Calculated properties

[HSE06@PBE] GaBP2 [R3m] (remark: doubtful): theoretical maximum bandgap in the neighbourhood of the Fermi energy = 1.199 eV, theoretical E_gap (HOMO-LUMO) = 1.199 eV
[AM05] InGaN2 [P3m1, trigonal], Zn_In center, on 1 of 9 sublattice sites: theoretical maximum bandgap in the neighbourhood of the Fermi energy = 0.569 eV, theoretical E_gap (HOMO-LUMO) = 0.000 eV; vs experiment: In0.5Ga0.5N (alloy, wurtzite, P63mc): band gap 1.75 eV (film, 295 K, optical absorption)
[PBE0@PBE] GaAl3N4 [P-42m], neutral Ga-on-Al antisite (site 1 of 2), under -3% of biaxial strain in the (001) plane, 32-atom cell: theoretical maximum bandgap in the neighbourhood of the Fermi energy = 5.047 eV, theoretical E_gap (HOMO-LUMO) = 5.047 eV; vs experiment: Al0.75Ga0.25N (alloy, wurtzite, P63mc): band gap 5.25 eV (film, 300 K, deep-UV photoluminescence)
[PBEsol+D3] LiKTe [P4/nmm, tetragonal], ε_biaxial = +1.5%, strain plane (001): theoretical maximum bandgap in the neighbourhood of the Fermi energy = 2.347 eV, theoretical E_gap (HOMO-LUMO) = 2.347 eV
[DFT-PBEsol] GeSi2N4 [Cc, monoclinic]: theoretical maximum bandgap in the neighbourhood of the Fermi energy = 3.202 eV, theoretical E_gap (HOMO-LUMO) = 3.202 eV
[PBEsol0] TiSn2S4Se2 [P3m1]: theoretical maximum bandgap in the neighbourhood of the Fermi energy = 1.518 eV, theoretical E_gap (HOMO-LUMO) = 1.518 eV
[hybrid DFT (HSE06)] Rb2Cs2Cl3Br [Pmm2, orthorhombic], biaxial ε∥ = +0.8% on (100) ≡ {110}_tet: theoretical maximum bandgap in the neighbourhood of the Fermi energy = 5.789 eV, theoretical E_gap (HOMO-LUMO) = 5.789 eV
[hybrid DFT (HSE06)] Zn3MgS4 [Pmm2, orthorhombic], ε_biaxial = +3%, strain plane (001): theoretical maximum bandgap in the neighbourhood of the Fermi energy = 3.224 eV, theoretical E_gap (HOMO-LUMO) = 3.224 eV; vs experiment: Zn0.75Mg0.25S (alloy, P63mc): band gap 3.95 eV (film, 300 K, optical transmission)